Computed values

YAlSi (space group I41md)
functional: r2SCAN meta-GGA
volume per atom: 20 Å3/atom
experiment: YAlSi (Cmcm): volume = 19.57 Å³/atom (diffraction)

YGaAl (space group Pnma, No. 62)
functional: r2SCAN meta-GGA
volume per atom: 20 Å3/atom